First-principles data

r²SCAN+rVV10 gives tetragonal TaNi₂Al₅ (I4/mmm) an average volume per atom of 14 Å³ per atom.
r2SCAN gives orthorhombic HfNiGe₂ (Pmn2₁) (+1.5% (100) biaxial strain) an average volume per atom of 16 Å³ per atom.
PET-OMat-S (machine-learned potential) gives MnIr4CuCd2 (P4/mmm) an average volume per atom of 15 Å³ per atom.
r²SCAN+D3(BJ) predicts that montroydite (HgO) (Pnma) (-0.8% uniaxial strain along [010]) has an average volume per atom of 16 Å³ per atom. As measured, unstrained HgO (Pnma) has a volume of 16.07 Å³/atom (diffraction).